Relaxed structures from a DFT study of vanadium (V, which isn't a vacancy) on Ga's site in GaSb (F-43m)

They can include metastable forms and reference structures, such as a clean host or a free molecule. Learned potentials proposed many of the starting structures, and made any amorphous part.

A periodic cell (Ga26Sb27V, charge +2), relaxed in r2SCAN+rVV10:
54
Lattice="9.157 0 -9.157 0 9.157 -9.157 9.157 9.157 0" pbc="T T T"
Sb 10.59 10.606 -16.901
Sb 13.722 13.726 -16.767
Sb 16.753 16.769 -16.739
Ga 12.223 9.17 -15.245
Sb 10.688 7.644 -13.72
Sb 7.645 10.679 -13.713
Sb 13.736 10.741 -13.735
Sb 10.703 13.727 -13.747
Sb 16.768 13.727 -13.721
Sb 13.735 16.77 -13.735
Ga 6.116 6.12 -12.197
Ga 9.16 9.15 -12.191
Ga 15.248 9.165 -12.224
Ga 12.191 12.211 -12.188
Sb 10.681 4.603 -10.679
Sb 7.633 7.637 -10.678
Sb 13.727 7.644 -10.679
Sb 4.607 10.68 -10.674
Sb 10.68 10.68 -10.682
Sb 7.647 13.719 -10.67
Sb 13.746 13.73 -10.703
Sb 10.738 16.774 -10.71
Sb 16.842 10.662 -10.605
Ga 9.156 6.122 -9.159
Ga 12.19 9.149 -9.161
Ga 6.124 9.155 -9.151
Ga 9.158 12.184 -9.155
V 9.128 18.187 -9.182
Ga 6.076 3.085 -9.099
Ga 3.089 6.08 -9.105
Sb 7.637 4.603 -7.633
Sb 4.593 7.648 -7.627
Sb 10.679 7.633 -7.636
Sb 7.634 10.68 -7.63
Sb 13.703 10.675 -7.638
Sb 10.673 13.713 -7.639
Ga 6.07 0.068 -6.069
Ga 3.055 3.069 -6.094
Ga 9.124 3.077 -6.094
Ga 0.045 6.08 -6.065
Ga 6.096 6.114 -6.088
Ga 12.2 6.119 -6.114
Ga 9.154 9.147 -6.122
Ga 6.125 12.211 -6.122
Sb 4.578 4.58 -4.578
Sb 7.632 7.642 -4.589
Sb 10.669 10.676 -4.603
Ga 3.09 0.069 -3.086
Ga 0.044 3.079 -3.067
Ga 6.107 3.081 -3.058
Ga 3.071 6.115 -3.058
Ga 9.127 6.09 -3.078
Ga 3.071 3.081 -0.043
Ga 6.078 6.084 -0.036

A periodic cell (Ga26Sb27V, charge +2, net moment 2 μB), relaxed in r2SCAN+rVV10:
54
Lattice="9.157 0 -9.157 0 9.157 -9.157 9.157 9.157 0" pbc="T T T"
Sb 10.653 10.665 -16.823
Sb 13.722 13.703 -16.788
Sb 16.737 16.739 -16.734
Ga 12.201 9.21 -15.271
Ga 15.269 12.225 -15.264
Ga 9.16 6.1 -15.234
Sb 10.687 7.631 -13.738
Sb 7.624 10.685 -13.737
Sb 13.733 10.682 -13.738
Sb 10.683 13.703 -13.749
Sb 16.788 13.708 -13.722
Sb 13.736 16.775 -13.734
Ga 9.163 3.064 -12.199
Ga 6.106 6.112 -12.206
Ga 12.21 6.132 -12.206
Ga 9.149 9.181 -12.218
Ga 15.262 9.211 -12.204
Ga 12.205 12.225 -12.203
Sb 10.685 4.581 -10.684
Sb 7.627 7.623 -10.686
Sb 13.737 7.63 -10.684
Sb 4.579 10.686 -10.69
Sb 10.679 10.663 -10.679
Sb 16.8 10.689 -10.665
Sb 7.633 13.732 -10.682
Sb 13.745 13.708 -10.68
Sb 10.742 16.74 -10.73
Ga 12.196 3.06 -9.157
Ga 9.156 6.128 -9.158
Ga 15.236 6.1 -9.154
Ga 6.097 9.183 -9.163
Ga 9.159 12.232 -9.155
V 9.14 18.199 -9.174
Ga 6.114 3.067 -9.146
Ga 3.081 6.1 -9.148
Ga 12.217 9.181 -9.146
Sb 7.632 4.582 -7.625
Sb 4.579 7.631 -7.624
Sb 10.686 7.617 -7.627
Sb 7.637 10.664 -7.633
Sb 13.736 10.685 -7.622
Sb 10.683 13.733 -7.628
Ga 6.087 0.015 -6.085
Ga 3.055 3.075 -6.102
Ga 9.16 3.057 -6.119
Ga 6.11 6.133 -6.099
Ga 12.21 6.112 -6.103
Ga 9.168 9.18 -6.093
Sb 4.579 4.581 -4.577
Sb 7.631 7.631 -4.57
Sb 10.691 10.685 -4.576
Ga 3.073 0.016 -3.069
Ga 6.107 3.078 -3.051
Ga 9.164 6.101 -3.074

A periodic cell (Ga26Sb27V, charge -2, net moment 4 μB), relaxed in r2SCAN+rVV10:
54
Lattice="9.157 0 -9.157 0 9.157 -9.157 9.157 9.157 0" pbc="T T T"
Ga 12.208 12.2 -18.259
Ga 15.283 15.266 -18.264
Sb 10.694 10.673 -16.771
Sb 13.733 13.739 -16.782
Sb 16.837 16.801 -16.828
Ga 12.208 9.192 -15.26
Ga 9.209 12.202 -15.259
Ga 18.273 15.263 -15.279
Ga 15.296 18.288 -15.294
Ga 15.248 12.206 -15.249
Ga 12.222 15.261 -15.249
Sb 10.687 7.617 -13.757
Sb 7.635 10.689 -13.744
Sb 13.735 10.675 -13.734
Sb 10.689 13.739 -13.737
Sb 16.779 13.745 -13.738
Sb 13.734 16.825 -13.736
Ga 12.202 6.106 -12.193
Ga 9.166 9.146 -12.224
Ga 15.268 9.193 -12.205
Ga 6.113 12.207 -12.199
Ga 12.222 12.208 -12.223
Ga 18.263 12.211 -12.217
Ga 9.209 15.265 -12.188
Ga 15.248 15.264 -12.222
Ga 12.175 18.288 -12.176
Sb 10.683 4.55 -10.682
Sb 7.63 7.631 -10.681
Sb 13.764 7.621 -10.682
Sb 4.567 10.689 -10.677
Sb 10.686 10.683 -10.686
Sb 16.772 10.691 -10.704
Sb 13.733 13.744 -10.689
Sb 7.63 13.755 -10.684
Sb 10.64 16.803 -10.634
V 9.147 0.069 -9.164
Ga 9.157 6.082 -9.156
Ga 12.225 9.146 -9.165
Ga 9.157 12.22 -9.157
Ga 15.257 12.206 -9.208
Ga 12.19 15.265 -9.197
Ga 6.088 9.146 -9.147
Sb 7.63 4.55 -7.631
Sb 4.556 7.618 -7.626
Sb 10.681 7.63 -7.632
Sb 7.629 10.683 -7.629
Sb 13.747 10.688 -7.638
Sb 10.688 13.747 -7.625
Ga 6.12 6.106 -6.112
Ga 9.149 9.146 -6.088
Ga 12.207 12.201 -6.107
Sb 4.579 4.582 -4.577
Sb 10.676 10.689 -4.567
Sb 7.633 7.618 -4.55

A periodic cell (Ga63Sb64V, net moment 2 μB), relaxed in r2SCAN+rVV10:
128
Lattice="-12.2093 0 12.2093 0 12.2093 12.2093 -12.2093 12.2093 0" pbc="T T T"
Ga -3.055 3.058 0.002
Ga -6.103 6.103 0.004
Ga -3.062 0 3.061
Ga -6.105 3.055 3.055
Ga -9.159 6.109 3.052
Ga -3.055 6.108 3.055
Ga -12.212 9.144 3.07
Ga -6.105 9.159 3.053
Sb -4.581 4.581 4.582
Sb -7.632 7.633 4.578
Sb -10.683 10.687 4.58
Sb -13.737 13.736 4.579
Ga -6.106 -0.001 6.105
Ga -9.156 3.055 6.106
Ga -3.055 3.054 6.105
Ga -12.207 6.103 6.108
Ga -6.104 6.112 6.106
Ga -0.004 6.103 6.103
Ga -15.262 9.161 6.11
Ga -9.159 9.16 6.105
Ga -3.052 9.159 6.105
Ga -12.209 12.213 6.107
Ga -6.104 12.207 6.106
Ga -9.161 15.263 6.106
Sb -7.629 4.582 7.629
Sb -10.685 7.632 7.632
Sb -4.576 7.634 7.634
Sb -13.735 10.688 7.632
Sb -7.633 10.684 7.632
Sb -16.79 13.734 7.629
Sb -10.684 13.738 7.636
Sb -13.739 16.788 7.63
Ga -9.149 0 9.15
Ga -12.209 3.058 9.156
Ga -6.105 3.054 9.155
Ga -15.26 6.107 9.161
Ga -9.156 6.108 9.155
Ga -3.052 6.108 9.159
Ga -18.31 9.161 9.158
Ga -12.211 9.161 9.158
Ga -6.106 9.159 9.158
Ga -15.263 12.212 9.158
Ga -9.158 12.211 9.159
Ga -12.211 15.265 9.158
Ga -6.107 15.264 9.16
Ga -9.156 18.309 9.156
Sb -10.682 4.583 10.684
Sb -13.734 7.634 10.685
Sb -7.632 7.631 10.685
Sb -16.788 10.688 10.685
Sb -10.684 10.685 10.684
Sb -4.581 10.684 10.684
Sb -19.839 13.737 10.683
Sb -13.736 13.737 10.683
Sb -7.635 13.738 10.684
Sb -16.789 16.788 10.681
Sb -10.682 16.786 10.683
Sb -13.735 19.842 10.685
Ga -9.156 3.057 12.211
Ga -12.208 6.109 12.211
Ga -6.108 6.103 12.206
Ga -21.352 9.145 12.206
Ga -3.07 9.144 12.214
Ga -15.262 9.161 12.209
Ga -9.157 9.16 12.21
Ga -18.314 12.213 12.212
Ga -12.21 12.212 12.21
Ga -6.108 12.211 12.209
Ga -15.261 15.265 12.208
Ga -9.158 15.264 12.212
Ga -12.211 18.312 12.209
V -12.214 24.394 12.21
Sb -13.735 4.584 13.737
Sb -16.787 7.633 13.734
Sb -10.683 7.635 13.736
Sb -19.839 10.685 13.736
Sb -13.735 10.685 13.735
Sb -7.632 10.686 13.736
Sb -22.892 13.737 13.737
Sb -16.784 13.738 13.735
Sb -10.683 13.736 13.737
Sb -4.582 13.735 13.736
Sb -19.839 16.79 13.734
Sb -13.736 16.786 13.737
Sb -7.63 16.788 13.738
Sb -16.799 19.831 13.743
Sb -10.686 19.84 13.733
Sb -13.753 22.868 13.754
Ga -12.208 3.056 15.264
Ga -9.16 6.106 15.258
Ga -12.209 9.161 15.263
Ga -6.11 9.16 15.263
Ga -21.361 12.218 15.267
Ga -15.261 12.211 15.261
Ga -9.156 12.212 15.263
Ga -18.314 15.262 15.259
Ga -12.208 15.264 15.262
Ga -15.265 18.308 15.264
Sb -13.735 7.632 16.787
Sb -16.787 10.684 16.787
Sb -10.683 10.687 16.787
Sb -19.834 13.741 16.795
Sb -13.735 13.738 16.784
Sb -7.629 13.735 16.79
Sb -22.894 16.792 16.789
Sb -16.793 16.784 16.792
Sb -10.681 16.789 16.789
Sb -19.843 19.837 16.786
Sb -13.744 19.832 16.797
Sb -16.791 22.891 16.79
Ga -9.157 9.16 18.31
Ga -12.211 12.212 18.313
Ga -15.26 15.263 18.313
Ga -18.315 18.316 18.314
Sb -13.735 10.684 19.839
Sb -16.792 13.742 19.836
Sb -10.682 13.735 19.839
Sb -19.838 16.785 19.836
Sb -13.736 16.79 19.84
Sb -22.885 19.831 19.83
Sb -16.787 19.839 19.841
Sb -19.838 22.891 19.838
Ga -12.205 9.144 21.351
Ga -15.267 12.216 21.363
Sb -13.739 13.74 22.89
Sb -16.789 16.79 22.894
Sb -19.831 19.832 22.886
Sb -22.879 22.873 22.879

A periodic cell (Ga63Sb64V, charge -1, net moment 3 μB), relaxed in r2SCAN+rVV10:
128
Lattice="-12.2093 0 12.2093 0 12.2093 12.2093 -12.2093 12.2093 0" pbc="T T T"
Ga -6.111 6.109 0.001
Ga -9.093 12.201 3.118
Sb -4.578 4.575 4.579
Sb -7.632 7.629 4.578
Sb -10.683 10.674 4.579
Sb -13.737 13.729 4.573
Ga -6.105 0.001 6.106
Ga -12.209 6.109 6.099
Ga -6.106 6.105 6.105
Ga -9.164 9.153 6.108
Ga -12.208 12.208 6.101
Ga -6.103 12.202 6.107
Ga -15.257 15.256 6.101
Ga -9.157 15.266 6.109
Ga -12.209 18.318 6.112
Sb -7.631 4.575 7.631
Sb -10.681 7.621 7.639
Sb -4.578 7.628 7.632
Sb -13.736 10.681 7.63
Sb -7.632 10.676 7.633
Sb -16.787 13.738 7.633
Sb -10.685 13.736 7.633
Sb -13.739 16.787 7.633
Ga -3.115 12.199 9.095
Ga -9.17 6.082 9.171
Ga -12.21 9.153 9.157
Ga -6.106 9.153 9.165
Ga -15.263 12.207 9.157
Ga -9.156 12.209 9.156
Ga -18.319 15.256 9.163
Ga -12.209 15.265 9.158
Ga -6.108 15.266 9.16
Ga -15.255 18.32 9.165
Sb -10.692 4.545 10.694
Sb -13.734 7.626 10.685
Sb -7.637 7.622 10.682
Sb -16.789 10.681 10.684
Sb -10.684 10.682 10.684
Sb -4.577 10.674 10.686
Sb -19.847 13.729 10.681
Sb -13.737 13.736 10.683
Sb -7.633 13.735 10.685
Sb -16.786 16.787 10.68
Sb -10.685 16.792 10.686
Sb -13.736 19.855 10.683
V -12.22 0.179 12.203
Ga -12.21 6.091 12.211
Ga -15.263 9.154 12.209
Ga -9.157 9.154 12.211
Ga -18.32 12.208 12.212
Ga -12.21 12.211 12.21
Ga -6.101 12.208 12.209
Ga -21.36 15.244 12.245
Ga -15.262 15.265 12.211
Ga -9.158 15.265 12.209
Ga -18.308 18.317 12.21
Ga -12.21 18.329 12.21
Ga -15.24 21.388 12.242
Sb -13.725 4.545 13.728
Sb -16.781 7.622 13.738
Sb -10.683 7.626 13.736
Sb -19.841 10.674 13.735
Sb -13.735 10.682 13.735
Sb -7.63 10.681 13.736
Sb -16.786 13.735 13.734
Sb -10.682 13.736 13.737
Sb -4.572 13.727 13.739
Sb -19.831 16.796 13.732
Sb -13.734 16.792 13.734
Sb -7.632 16.787 13.739
Sb -16.784 19.842 13.729
Sb -10.683 19.856 13.736
Sb -13.682 22.928 13.692
Sb -22.798 13.712 13.83
Ga -12.239 21.384 15.246
Ga -15.241 24.38 15.243
Ga -15.249 6.083 15.25
Ga -18.313 9.153 15.255
Ga -12.209 9.154 15.263
Ga -15.264 12.209 15.263
Ga -9.156 12.207 15.263
Ga -24.384 15.245 15.27
Ga -18.31 15.266 15.262
Ga -12.211 15.265 15.262
Ga -6.1 15.256 15.257
Ga -21.364 18.311 15.264
Ga -15.261 18.32 15.262
Ga -9.165 18.321 15.254
Ga -18.309 21.364 15.263
Sb -13.737 7.622 16.782
Sb -16.786 10.676 16.787
Sb -10.683 10.681 16.79
Sb -19.808 13.745 16.82
Sb -13.734 13.735 16.786
Sb -7.631 13.737 16.787
Sb -22.896 16.797 16.798
Sb -16.784 16.793 16.784
Sb -10.68 16.787 16.786
Sb -19.84 19.843 16.788
Sb -13.729 19.841 16.787
Sb -16.789 22.897 16.789
Ga -15.255 9.153 18.314
Ga -12.211 12.208 18.32
Ga -15.261 15.266 18.311
Ga -9.162 15.256 18.319
Ga -18.315 18.314 18.314
Ga -21.366 21.364 18.32
Ga -15.263 21.364 18.31
Sb -13.733 10.674 19.842
Sb -16.817 13.746 19.811
Sb -10.68 13.728 19.846
Sb -19.844 16.793 19.845
Sb -13.732 16.798 19.831
Sb -22.899 19.842 19.844
Sb -16.789 19.843 19.84
Sb -19.839 22.897 19.84
Ga -12.24 15.25 21.356
Ga -21.367 18.32 21.369
Ga -15.264 18.313 21.365
Ga -24.386 21.388 21.389
Ga -18.319 21.364 21.367
Ga -21.387 24.38 21.388
Sb -13.838 13.731 22.791
Sb -16.798 16.799 22.897
Sb -19.841 19.841 22.9
Sb -22.938 22.93 22.947
Ga -15.272 15.25 24.39
Ga -21.384 21.384 24.389

A periodic cell (Ga26Sb27V, charge -1, net moment 3 μB), relaxed in HSE06:
54
Lattice="9.157 0 -9.157 0 9.157 -9.157 9.157 9.157 0" pbc="T T T"
Ga 12.216 12.201 -18.282
Ga 15.271 15.273 -18.284
Sb 13.736 13.742 -16.796
Sb 16.801 16.806 -16.815
Sb 10.767 10.699 -16.699
Ga 9.187 12.203 -15.25
Ga 15.26 12.218 -15.26
Ga 12.215 15.256 -15.257
Ga 18.278 15.277 -15.278
Ga 15.274 18.29 -15.278
Sb 10.678 7.62 -13.741
Sb 7.627 10.683 -13.744
Sb 13.735 10.693 -13.736
Sb 10.677 13.742 -13.733
Sb 16.797 13.739 -13.735
Sb 13.736 16.801 -13.735
Ga 12.197 6.096 -12.199
Ga 9.158 9.155 -12.214
Ga 15.229 9.16 -12.241
Ga 6.111 12.207 -12.203
Ga 12.211 12.217 -12.209
Ga 18.277 12.189 -12.207
Ga 9.188 15.273 -12.2
Ga 15.257 15.255 -12.213
Ga 12.193 18.29 -12.196
Sb 10.678 4.549 -10.682
Sb 7.632 7.627 -10.682
Sb 13.738 7.622 -10.685
Sb 4.569 10.684 -10.685
Sb 10.681 10.688 -10.681
Sb 16.732 10.657 -10.74
Sb 13.737 13.738 -10.672
Sb 7.627 13.755 -10.687
Sb 10.658 16.804 -10.669
Ga 9.158 6.084 -9.156
Ga 6.099 9.155 -9.155
Ga 12.216 9.154 -9.158
Ga 9.156 12.225 -9.157
Ga 15.265 12.188 -9.191
Ga 12.193 15.276 -9.188
V 9.18 0.105 -9.136
Sb 7.631 4.55 -7.635
Sb 4.574 7.62 -7.633
Sb 10.681 7.627 -7.632
Sb 7.632 10.688 -7.631
Sb 13.741 10.687 -7.629
Sb 10.684 13.754 -7.628
Ga 6.116 6.096 -6.114
Ga 3.089 9.151 -6.067
Ga 9.157 9.154 -6.096
Ga 12.203 12.21 -6.109
Sb 4.578 4.58 -4.577
Sb 7.629 7.624 -4.573
Sb 10.684 10.687 -4.571

A periodic cell (Ga26Sb27V, charge +2), relaxed in HSE06:
54
Lattice="9.157 0 -9.157 0 9.157 -9.157 9.157 9.157 0" pbc="T T T"
Sb 10.581 10.611 -16.904
Sb 13.723 13.722 -16.774
Sb 16.744 16.779 -16.736
Ga 12.211 9.164 -15.26
Sb 10.693 7.647 -13.724
Sb 7.644 10.684 -13.709
Sb 13.73 10.719 -13.739
Sb 10.697 13.724 -13.749
Sb 16.778 13.729 -13.724
Sb 13.736 16.77 -13.735
Ga 6.116 6.114 -12.195
Ga 9.162 9.149 -12.195
Ga 15.255 9.17 -12.215
Ga 12.196 12.207 -12.194
Sb 10.682 4.601 -10.683
Sb 7.635 7.635 -10.678
Sb 13.731 7.647 -10.688
Sb 4.612 10.686 -10.676
Sb 10.682 10.68 -10.681
Sb 7.643 13.727 -10.673
Sb 13.743 13.729 -10.691
Sb 10.739 16.783 -10.718
Sb 16.862 10.649 -10.595
Ga 9.155 6.113 -9.157
Ga 12.195 9.148 -9.162
Ga 6.119 9.151 -9.151
Ga 9.158 12.19 -9.156
V 9.137 18.179 -9.173
Ga 6.087 3.074 -9.098
Ga 3.083 6.089 -9.1
Sb 7.631 4.6 -7.63
Sb 4.592 7.647 -7.62
Sb 10.677 7.633 -7.636
Sb 7.633 10.681 -7.631
Sb 13.703 10.684 -7.637
Sb 10.675 13.72 -7.636
Ga 6.068 0.084 -6.066
Ga 3.051 3.068 -6.095
Ga 9.114 3.068 -6.097
Ga 0.05 6.089 -6.071
Ga 6.098 6.113 -6.086
Ga 12.2 6.114 -6.116
Ga 9.151 9.147 -6.117
Ga 6.121 12.207 -6.115
Sb 4.579 4.58 -4.579
Sb 7.626 7.648 -4.578
Sb 10.669 10.681 -4.602
Ga 3.093 0.084 -3.087
Ga 0.048 3.071 -3.061
Ga 6.11 3.078 -3.056
Ga 3.069 6.112 -3.06
Ga 9.124 6.091 -3.078
Ga 3.066 3.07 -0.053
Ga 6.078 6.088 -0.041

A periodic cell (Ga26Sb27V, charge -2, net moment 4 μB), relaxed in HSE06:
54
Lattice="9.157 0 -9.157 0 9.157 -9.157 9.157 9.157 0" pbc="T T T"
Ga 12.2 12.198 -18.259
Ga 15.286 15.269 -18.255
Sb 10.698 10.68 -16.768
Sb 13.729 13.736 -16.791
Sb 16.835 16.799 -16.826
Ga 12.201 9.19 -15.266
Ga 9.211 12.2 -15.267
Ga 18.264 15.267 -15.28
Ga 15.298 18.27 -15.295
Ga 15.245 12.211 -15.246
Ga 12.224 15.255 -15.248
Sb 10.68 7.62 -13.757
Sb 7.632 10.689 -13.756
Sb 13.735 10.664 -13.737
Sb 10.682 13.736 -13.741
Sb 16.786 13.742 -13.733
Sb 13.733 16.826 -13.736
Ga 12.205 6.112 -12.197
Ga 9.158 9.15 -12.225
Ga 15.271 9.192 -12.201
Ga 6.117 12.202 -12.195
Ga 12.225 12.21 -12.226
Ga 18.264 12.209 -12.208
Ga 9.216 15.268 -12.186
Ga 15.246 15.26 -12.223
Ga 12.173 18.271 -12.172
Sb 10.688 4.556 -10.686
Sb 7.63 7.624 -10.684
Sb 13.763 7.623 -10.675
Sb 4.557 10.689 -10.68
Sb 10.688 10.683 -10.689
Sb 16.766 10.699 -10.71
Sb 13.737 13.742 -10.682
Sb 7.632 13.759 -10.681
Sb 10.642 16.801 -10.636
V 9.146 0.075 -9.165
Ga 9.157 6.079 -9.156
Ga 6.088 9.15 -9.155
Ga 12.226 9.151 -9.157
Ga 9.158 12.217 -9.155
Ga 15.264 12.206 -9.208
Ga 12.189 15.269 -9.206
Sb 7.627 4.555 -7.625
Sb 4.556 7.622 -7.632
Sb 10.684 7.623 -7.63
Sb 7.623 10.683 -7.624
Sb 13.758 10.688 -7.632
Sb 10.686 13.755 -7.628
Ga 6.116 6.112 -6.108
Ga 9.157 9.151 -6.088
Ga 12.203 12.199 -6.112
Sb 4.58 4.575 -4.576
Sb 7.638 7.623 -4.55
Sb 10.681 10.689 -4.557

A periodic cell (Ga26Sb27V, charge +2, net moment 2 μB), relaxed in HSE06:
54
Lattice="9.157 0 -9.157 0 9.157 -9.157 9.157 9.157 0" pbc="T T T"
Sb 10.661 10.671 -16.813
Sb 13.723 13.703 -16.79
Sb 16.727 16.735 -16.723
Ga 12.203 9.21 -15.269
Ga 15.268 12.228 -15.264
Ga 9.16 6.099 -15.235
Sb 10.686 7.632 -13.741
Sb 7.624 10.687 -13.736
Sb 13.732 10.682 -13.738
Sb 10.681 13.704 -13.749
Sb 16.789 13.709 -13.723
Sb 13.736 16.77 -13.734
Ga 9.162 3.063 -12.2
Ga 6.107 6.11 -12.206
Ga 12.21 6.138 -12.207
Ga 9.149 9.181 -12.217
Ga 15.261 9.209 -12.207
Ga 12.205 12.228 -12.204
Sb 10.688 4.581 -10.687
Sb 7.628 7.619 -10.685
Sb 13.742 7.629 -10.683
Sb 4.582 10.688 -10.691
Sb 10.68 10.663 -10.68
Sb 16.792 10.693 -10.673
Sb 7.634 13.73 -10.682
Sb 13.745 13.709 -10.679
Sb 10.752 16.736 -10.739
Ga 12.195 3.06 -9.158
Ga 9.156 6.124 -9.157
Ga 15.238 6.098 -9.154
Ga 6.098 9.183 -9.163
Ga 9.159 12.23 -9.154
V 9.14 18.196 -9.173
Ga 6.112 3.064 -9.146
Ga 3.08 6.098 -9.148
Ga 12.217 9.181 -9.147
Sb 7.628 4.581 -7.623
Sb 4.576 7.631 -7.625
Sb 10.686 7.616 -7.627
Sb 7.636 10.664 -7.631
Sb 13.733 10.685 -7.619
Sb 10.684 13.73 -7.626
Ga 6.083 0.017 -6.081
Ga 3.054 3.076 -6.099
Ga 9.159 3.059 -6.119
Ga 6.109 6.138 -6.1
Ga 12.209 6.11 -6.104
Ga 9.167 9.181 -6.093
Sb 4.579 4.587 -4.577
Sb 7.632 7.629 -4.568
Sb 10.693 10.684 -4.575
Ga 3.078 0.018 -3.071
Ga 6.106 3.082 -3.054
Ga 9.165 6.1 -3.073

A periodic cell (Ga26Sb27V, net moment 2 μB), relaxed in DD-RSH-CAM:
54
Lattice="9.157 0 -9.157 0 9.157 -9.157 9.157 9.157 0" pbc="T T T"
Sb 10.641 10.663 -16.833
Sb 13.721 13.721 -16.794
Sb 16.717 16.732 -16.717
Ga 12.196 9.209 -15.275
Ga 15.262 12.213 -15.26
Ga 9.164 6.096 -15.231
Sb 10.696 7.651 -13.743
Sb 7.642 10.699 -13.73
Sb 13.734 10.693 -13.736
Sb 10.677 13.722 -13.749
Sb 16.793 13.725 -13.723
Sb 13.734 16.786 -13.736
Ga 9.153 3.054 -12.193
Ga 6.109 6.102 -12.203
Ga 12.213 6.121 -12.21
Ga 9.16 9.155 -12.21
Ga 15.271 9.208 -12.197
Ga 12.209 12.213 -12.209
Sb 10.69 4.587 -10.688
Sb 7.634 7.633 -10.68
Sb 13.744 7.649 -10.692
Sb 4.588 10.699 -10.672
Sb 10.684 10.687 -10.684
Sb 7.638 13.747 -10.678
Sb 13.747 13.724 -10.677
Sb 10.758 16.733 -10.748
Sb 16.818 10.681 -10.649
Ga 6.118 3.054 -9.155
Ga 9.157 6.097 -9.156
Ga 15.234 6.092 -9.161
Ga 6.106 9.154 -9.153
Ga 12.209 9.154 -9.158
Ga 9.158 12.208 -9.155
V 9.143 18.159 -9.17
Ga 12.191 3.045 -9.15
Ga 3.083 6.095 -9.143
Sb 7.627 4.587 -7.621
Sb 10.68 7.633 -7.633
Sb 4.574 7.651 -7.616
Sb 7.63 10.688 -7.628
Sb 13.726 10.697 -7.638
Sb 10.679 13.745 -7.632
Ga 6.085 0.04 -6.082
Ga 9.169 3.045 -6.125
Ga 3.05 3.066 -6.103
Ga 6.107 6.122 -6.097
Ga 12.204 6.1 -6.11
Ga 9.155 9.154 -6.101
Sb 4.58 4.591 -4.577
Sb 7.623 7.651 -4.565
Sb 10.674 10.697 -4.583
Ga 3.075 0.041 -3.07
Ga 9.159 6.093 -3.078
Ga 6.111 3.067 -3.048

A periodic cell (Ga26Sb27V, charge -1, net moment 3 μB), relaxed in DD-RSH-CAM:
54
Lattice="9.157 0 -9.157 0 9.157 -9.157 9.157 9.157 0" pbc="T T T"
Ga 12.221 12.206 -18.287
Ga 15.267 15.268 -18.284
Sb 13.735 13.742 -16.794
Sb 16.789 16.794 -16.806
Sb 10.784 10.72 -16.682
Ga 15.263 12.219 -15.262
Ga 12.214 15.259 -15.257
Ga 18.276 15.273 -15.276
Ga 15.272 18.285 -15.277
Ga 9.183 12.207 -15.246
Sb 10.677 7.617 -13.74
Sb 7.624 10.682 -13.744
Sb 13.735 10.698 -13.736
Sb 10.679 13.742 -13.734
Sb 16.796 13.74 -13.734
Sb 13.736 16.8 -13.735
Ga 12.196 6.094 -12.198
Ga 9.158 9.155 -12.215
Ga 6.111 12.207 -12.203
Ga 12.209 12.218 -12.207
Ga 18.277 12.192 -12.211
Ga 9.189 15.268 -12.203
Ga 15.257 15.256 -12.212
Ga 12.195 18.285 -12.198
Sb 16.718 10.673 -10.753
Sb 10.676 4.549 -10.683
Sb 7.632 7.627 -10.681
Sb 13.737 7.62 -10.684
Sb 4.569 10.682 -10.689
Sb 10.68 10.687 -10.68
Sb 13.738 13.739 -10.673
Sb 7.627 13.754 -10.687
Sb 10.668 16.792 -10.679
Ga 9.158 6.084 -9.156
Ga 6.099 9.155 -9.156
Ga 12.217 9.155 -9.156
Ga 9.157 12.226 -9.156
Ga 15.26 12.19 -9.191
Ga 12.196 15.272 -9.19
V 9.185 0.117 -9.132
Sb 7.631 4.55 -7.636
Sb 4.575 7.617 -7.635
Sb 10.681 7.628 -7.633
Sb 7.633 10.687 -7.632
Sb 13.741 10.687 -7.626
Sb 10.684 13.755 -7.628
Ga 6.116 6.094 -6.114
Ga 3.094 9.145 -6.062
Ga 9.158 9.155 -6.095
Ga 12.203 12.211 -6.109
Sb 4.578 4.58 -4.577
Sb 7.63 7.622 -4.574
Sb 10.687 10.687 -4.57
Ga 6.067 9.157 -3.088

A periodic cell (Ga26Sb27V, charge +2), relaxed in DD-RSH-CAM:
54
Lattice="9.157 0 -9.157 0 9.157 -9.157 9.157 9.157 0" pbc="T T T"
Sb 10.626 10.641 -16.84
Sb 13.723 13.703 -16.797
Sb 16.738 16.757 -16.726
Ga 12.192 9.215 -15.278
Ga 15.267 12.23 -15.263
Ga 9.164 6.104 -15.234
Sb 10.681 13.704 -13.754
Sb 10.692 7.632 -13.734
Sb 7.63 10.691 -13.728
Sb 13.729 10.679 -13.741
Sb 16.796 13.709 -13.722
Sb 13.741 16.78 -13.739
Ga 9.16 3.055 -12.192
Ga 6.106 6.114 -12.21
Ga 12.215 6.13 -12.206
Ga 9.151 9.18 -12.213
Ga 15.265 9.213 -12.204
Ga 12.208 12.231 -12.206
Sb 10.689 4.576 -10.684
Sb 7.628 7.616 -10.685
Sb 13.741 7.63 -10.683
Sb 4.587 10.688 -10.686
Sb 10.683 10.667 -10.682
Sb 7.644 13.737 -10.677
Sb 13.747 13.712 -10.677
Sb 10.748 16.759 -10.728
Sb 16.802 10.679 -10.648
Ga 12.187 3.047 -9.15
Ga 3.078 6.105 -9.153
Ga 9.156 6.12 -9.159
Ga 15.245 6.106 -9.151
Ga 6.101 9.179 -9.162
Ga 9.159 12.226 -9.154
V 9.122 18.171 -9.184
Ga 6.111 3.065 -9.146
Ga 12.213 9.179 -9.15
Sb 7.63 4.579 -7.623
Sb 4.577 7.632 -7.623
Sb 10.685 7.612 -7.629
Sb 7.633 10.665 -7.63
Sb 13.724 10.688 -7.622
Sb 10.679 13.734 -7.633
Ga 6.083 0.034 -6.079
Ga 3.042 3.076 -6.101
Ga 9.167 3.052 -6.127
Ga 6.108 6.133 -6.099
Ga 12.214 6.114 -6.105
Ga 9.163 9.175 -6.098
Sb 4.579 4.575 -4.578
Sb 7.632 7.629 -4.566
Sb 10.686 10.68 -4.578
Ga 3.082 0.023 -3.073
Ga 9.177 6.11 -3.069
Ga 6.112 3.087 -3.042
